Simulation summary

1. Ca4H6BrCl (#12): HSE06 (remark: doubtful: it includes the strain energy of another functional's geometry) E_mix (ref. Ca2H3Br and Ca2H3Cl, both P-3m1) 2.730 meV/atom
2. Ta3WS7Se (#8), Cl_S (site 2 of 7), substituted fraction x = 1/21: HSE06+D3(BJ) substitution energy E_sub -0.54 eV
3. rhombohedral LaNiO3, Sc_Ni, substituted fraction x = 1/8: PBEsol+DMFT highest long-lived on-site d-electron moment in the paramagnetic (PM) phase 1.141 Bohr magnetons, largest equal-time local magnetic moment of any d shell 1.550 Bohr magnetons
4. SnPbHgO2Cl2 (#8): LDA calculated band gap 1.79 eV
5. indium gallium aluminum arsenide In3Ga2Al3As8 (#8): HSE06 calculated width of the largest electronic gap close to EF 1.204 eV, calculated E_LUMO − E_HOMO 1.204 eV
6. VTaO4 (P21/c), (001) surface, 5.0 Å film: r²SCAN calculated band gap 0.51 eV
7. Th3P4-type Pa3As4, Sn_As, substituted fraction x = 1/16: mBEEF (remark: doubtful: it includes the strain energy of another functional's geometry) substitution energy E_sub 1.86 eV
8. chalcopyrite zinc tin nitride (110) surface, film thickness 8.4 Å: AM05 electron affinity 4.62 eV
9. BaPtGa2 (R-3m), (11-20) surface, 8.6 Å film: PBEsol E_surf 0.92 J m⁻²
10. Nb-V-Mn compound NbVMn2 (#123), (110) face, film thickness 4.1 Å: PBEsol+DMFT highest long-lived on-site d-electron moment in the paramagnetic (PM) phase 0.667 Bohr magnetons, largest equal-time local magnetic moment of any d shell 2.135 Bohr magnetons, quasiparticle mass enhancement 1.571
11. zirconium tantalum silicide ZrTaSi (#129), (100) face, film thickness 5.7 Å: HSE06 (remark: doubtful: it includes the strain energy of another functional's geometry) E_surf 2.65 J m⁻²
12. manganese cobalt germanide MnCoGe (#194), Mg_Co, substituted fraction x = 1/12: PBEsol (remark: doubtful) total magnetic moment per cell 33.42 Bohr magnetons
13. SnSiGe2 (#160): PBEsol lattice constant a 4.123 angstrom, cell parameter along the c axis 40.51 angstrom
14. Mg-Sc-Ru compound Mg3Sc2Ru (#123), Li_Mg (next to 12 Mg), substituted fraction x = 1/27: r²SCAN lattice constant a 3.238 angstrom, cell parameter along the c axis 11.96 angstrom, mean dopant–neighbour distance over the 12 closest atoms 3.132 angstrom, per-atom volume change ΔV/V0 -0.030 %
15. MgScPd4Ga2 (R-3m), (10-10) surface, 6.4 Å film: HSE06 (remark: doubtful: it includes the strain energy of another functional's geometry) E_surf 1.36 J m⁻²
16. HfAuIn (P-6m2): r²SCAN lattice constant a 4.684 angstrom, cell parameter along the c axis 3.150 angstrom, theoretical density 13.61 g/cm³, mean nearest-neighbor separation 2.846 angstrom, shortest interatomic distance 2.704 angstrom
17. titanium disulphide (TiS2) (#12), sheet, 3 monolayers: HSE06+D3(BJ) calculated band gap 0.62 eV; vs experimental value: TiS2 (P-3m1): band gap = 1.0 eV (film, 1 layer, ARPES)
18. silver bismuth oxide Ag2BiO3 (#34), Br_O (site 1 of 3), substituted fraction x = 1/12: optB88-vdW total magnetic moment per cell 1.001 Bohr magnetons, maximum spin magnetic moment on a single atom 0.134 Bohr magnetons
19. sodium gold selenide NaAuSe2 (#14), (010) face, film thickness 8.4 Å: r²SCAN mean nearest-neighbor separation 2.592 angstrom, film thickness (nucleus to nucleus) 6.092 angstrom, shortest interatomic distance 2.426 angstrom
20. uranium dibismuthide (UBi2) (#129): PBEsol (remark: not the ground state) density of states N(E) averaged over approximately EF ± 0.4 eV 2.361 states/eV per atom, spin polarization near the Fermi level 78.13 %, maximum spin magnetic moment on a single atom 1.970 Bohr magnetons; vs experimental value: ordered moment = 2.1 μB (Cu2Sb type, for U, neutron diffraction)
21. Hf-Mn-Sn compound Hf6MnSn2 (#189), Bi_Sn, substituted fraction x = 1/6: BLYP density of states N(E) averaged over approximately EF ± 0.4 eV 0.936 states/eV per atom
22. lanthanum tin oxide LaSnO, (100) film, thickness ≈ 10 Å, indices referred to the ordered cell, Gd substituted for the outermost La: PBEsol net spin moment 0.93 μB per atom
23. full-Heusler ZrFe2Si, Vac_Zr^0, 32-atom supercell, referenced to the pure elements: AM05 (remark: doubtful: it includes the strain energy of another functional's geometry) formation energy E_f 5.47 eV
24. barium iridium oxide Ba2IrO6 (#225), (110) face, film thickness 11.4 Å: HSE06 calculated band gap 0.00 eV